DFT results

Li2MoBr6 (R-3)
functional: HSE06
calculated band gap: 0.95 eV

SbS2 (C2/m), (31-2) surface
functional: r2SCAN+rVV10
E_surf: 0.39 J/m²

monoclinic Ni₃Ir₂(211̄) (C2/m, no. 12)
functional: r2SCAN
E_surf: 2.27 J/m²

CdPo (F-43m)
functional: HSEsol
atomic volume: 37.0 Å3/atom
experiment: volume 37.01 Å³/atom (diffraction)